formula	symmetry	observed	theory	result
Te3Se3	R3	Se0.5Te0.5 (alloy, P3121): optical gap = 0.75 eV (approximate, nominal composition, optical absorption)	r2SCANh	computed least direct gap 1.89 eV; density 5.13 g/cm³; energy above competing phases 4 meV/atom
AlAuGeTe4	I-4	-	HSE06+D3	computed least direct gap 1.42 eV; density 6.65 g/cm³; energy above competing phases 21 meV/atom
PtS2	P-3m1	band gap = 0.95 eV, density = 7.66 g/cm³ (hexagonal, powder)	HSE06+D3	computed least direct gap 1.42 eV; computed band gap with spin-orbit coupling 0.78 eV; density 8.42 g/cm³; energy above competing phases -47 meV/atom
LaSbSiO6	P-31c	-	HSE06 hybrid DFT	computed least direct gap 5.94 eV
zinc-blende MnSe	F-43m	MnSe (F-43m): band gap = 3.4 eV (film)	HSE06 hybrid DFT	computed least direct gap 3.26 eV; computed band gap with spin-orbit coupling 3.21 eV
CsGe7P15	R3m	-	HSE06 hybrid DFT	computed least direct gap 1.51 eV
Cu2CdGeSeS3	Cm	-	r2SCAN meta-GGA	computed least direct gap 0.61 eV
In2CuAgS4	I-4	-	r2SCANh	computed least direct gap 1.15 eV; density 4.82 g/cm³; energy above competing phases 7 meV/atom